Computed values

[DFT (PBEsol)] In2Zr (Fddd): energy of formation = -0.14 eV per atom [observed: In2Zr (I41/amd): formation enthalpy -0.3959 eV/atom (298 K, drop solution calorimetry in liquid aluminium)]
[mBJ] CrZnO4 (P2/c) (remark: doubtful): hole mass (harmonic mean over directions) = 1.818 m_e
[AM05] Na2SbO3F (I4mm): hole mass (harmonic mean over directions) = 1.332 m_e
[DFT (r2SCAN)] rocksaline MoMgN2, -1% uniaxial strain along [0001] (remark: without LO-TO splitting): top optical phonon = 802 cm⁻¹